According to DD-PBE0+SOC, BaPbLu4O8 [#38] (-1.5% biaxial strain parallel to (001)) has a theoretical smallest valence-to-conduction band gap at the same k-point of 4.489 eV.
According to r2SCAN, NdNiSi3 [#107] has an average DOS within approximately ±0.2 eV of the Fermi level of 0.994 states/eV per atom, a spin polarization ratio near the Fermi energy of 75.06 % and a highest spin moment of any atom of 3.240 Bohr magnetons.
At the HSE06+D3(BJ) level, HRhS2 [#31] (remark: without LO-TO splitting) shows an ω_max(Γ) of 2665 cm⁻¹.
According to r2SCAN, BaY2ZnSe5 [I4/mcm] has an effective mass of electrons of 0.43 mₑ.
According to LDA, Ta3Mn [#123] has an average DOS within approximately ±0.2 eV of the Fermi level of 0.913 states/eV per atom and a Fermi-surface average of v_F of 4.847 10⁵ m/s.
According to r2SCAN, Zr6GaSb [#200] has a theoretical bandgap of 0.00 eV.
According to HISS, Hf2S4BrCl3 [P1] has a theoretical bandgap of 3.04 eV.
At the PET-OMat-S (machine-learned potential) level, Ca2HgP2 [I4/mmm] shows an enthalpy of formation of -0.81 eV per atom.
At the PBEsol+SOC level, Be5Ti [#191] shows an average DOS within approximately ±0.2 eV of the Fermi level of 0.324 states/eV per atom.
According to HSE06, Cd4Zn3Se7 [#160] (constrained to the Cd4Zn3S7 lattice) has a theoretical smallest valence-to-conduction band gap at the same k-point of 1.923 eV.
At the mBEEF level, Co3Cu [#123] shows a V/N of 11.1 A^3/atom.
According to r2SCAN-L, CsCl-type IrAl ((110)-plane biaxial strain: +2.25%, cell clamped out of plane) has a theoretical bandgap of 0.00 eV.
According to r2SCAN, PtAu [#166] has an average DOS within approximately ±0.2 eV of the Fermi level of 0.528 states/eV per atom and a Fermi-surface average of v_F of 7.045 10⁵ m/s.
According to r2SCAN, BeGaAlTe4 [#82] (+1.6% biaxial strain parallel to (001)) has an E(ε) − E(0) of 2.945 meV atom⁻¹ and an average in-plane stress (σ_xx + σ_yy)/2 (tensile > 0) of 0.984 GPa.
According to r2SCAN+SOC, SrLaCdIn [#216] has an average DOS within approximately ±0.2 eV of the Fermi level of 0.549 states/eV per atom and a Fermi-surface average of v_F of 3.958 10⁵ m/s.
According to PBEsol, alpha-GeSe [#62] (uniaxial ε_[010] = +1%, ε_⊥ = 0) has a theoretical smallest valence-to-conduction band gap at the same k-point of 0.862 eV. As measured, unstrained GeSe (Pnma) has a smallest direct gap of 1.15 eV (single crystal, room-temperature absorption).
According to r2SCAN+SOC, CuPdAg4 [#12] has an average DOS within approximately ±0.2 eV of the Fermi level of 0.288 states/eV per atom.
At the r2SCAN level, Be4IrGa [#216] shows an enthalpy of formation of -0.45 eV per atom.
According to PBEsol, BaPdP [P63/mmc] (on the lattice of BaCuP) (remark: doubtful) has a 300 K lattice-scattering resistivity along c of 267.3 uOhm cm.
At the r2SCAN level, D019 TiAl3 shows an enthalpy of formation of -0.36 eV per atom. When TiAl3 (I4/mmm) is measured, the formation enthalpy is -34 kcal/mol, or -0.369 eV/atom.
At the PET-MAD-S 1.6 (machine-learned potential) level, ordered Cu2ZrSe1.5S1.5 [#8] (-3% biaxial strain parallel to (001)) (remark: without LO-TO splitting) shows an ω_max(Γ) of 359 cm⁻¹.
According to r2SCAN, KTe [Pbam] (remark: without LO-TO splitting) has an ω_max(Γ) of 158 cm⁻¹.
According to HSE06, LiRhPdZn [#216] has a bulk modulus of 129 GPa.
At the PET-OMat-S (machine-learned potential) level, NiAs-type BaO [#194] (uniaxial ε_[1-100] = +2.4%, ε_⊥ = 0) (remark: without LO-TO splitting) shows an ω_max(Γ) of 400 cm⁻¹. Measurements on unstrained BaO (Fm-3m) find a highest zone-centre phonon of 146 cm⁻¹ (infrared TO mode).
According to rSCAN, wurtzite AlSb (-0.75% biaxial strain parallel to (0001)) has an E(ε) − E(0) of 1.360 meV atom⁻¹ and an average in-plane stress (σ_xx + σ_yy)/2 (tensile > 0) of -0.992 GPa.
According to LDA, Ba2CdSeO6 [#225] has a lowest zone-center optical phonon frequency (negative if imaginary) of 66.33 cm⁻¹.
At the r2SCAN level, ZrTa2Rh9 [#164] ([11-20] axis strained uniaxially by -2%) (remark: without LO-TO splitting) shows an ω_max(Γ) of 262 cm⁻¹.
According to SevenNet-0 (machine-learned potential), D022 MoNi3 [#139] has a stiffness matrix element C44 of 105.3 GPa, an isotropic Poisson ratio (VRH) of 0.377, a polycrystalline longitudinal sound velocity of 5.663 km/s, a transverse acoustic velocity v_T in polycrystalline form of 2.516 km/s and a Debye temperature Θ_D from the average sound velocity of 370.4 K.
According to DD-RSH-CAM, SrCl2 [P-3m1] has a theoretical smallest valence-to-conduction band gap at the same k-point of 8.440 eV. In the lab, SrCl2 (Fm-3m) shows a band gap of 7.5 eV.
At the LDA level, NaRhTe2 [#166] shows a bulk modulus of 48 GPa.
At the PBEsol level, Sr2SnSe3 [P-3m1] shows a V/N of 28.9 A^3/atom.
According to DD-RSH-CAM, ordered Cd0.25Hg0.25Zn0.5Te [#8] ([100] axis strained uniaxially by +1%) has a theoretical smallest valence-to-conduction band gap at the same k-point of 1.409 eV.